First-principles data

When V₂AlC MAX phase (P6₃/mmc, hexagonal) is calculated with DFT (PBEsol), the unit-cell edge length a is 2.878 Å, the cell parameter along the c axis is 13.02 Å, the ρ is 5.006 g/cm^3, the average distance from each atom to its closest neighbor is 2.177 Å, the shortest V–X distance (X in the first shell) is 1.998 Å and the longest center-to-vertex distance in the V coordination polyhedron is 1.998 Å. When it is measured, a = 2.911, c = 13.101 Å (single crystal, single-crystal X-ray diffraction) and the density is 4.87 g/cm³ (theoretical density from lattice parameters).
We ran DFT (PBEsol) on chalcopyrite-type LiPN₂ (at 20 GPa) and found that its unit-cell edge length a is 4.349 Å, its cell parameter along the c axis is 7.016 Å, its ρ is 3.299 g/cm^3, its average distance from each atom to its closest neighbor is 1.700 Å, its shortest P–X distance (X in the first shell) is 1.616 Å and its longest center-to-vertex distance in the P coordination polyhedron is 1.616 Å. In experiments on LiPN2 (chalcopyrite, I-42d) at ambient pressure, a = 4.567, c = 7.14 Å.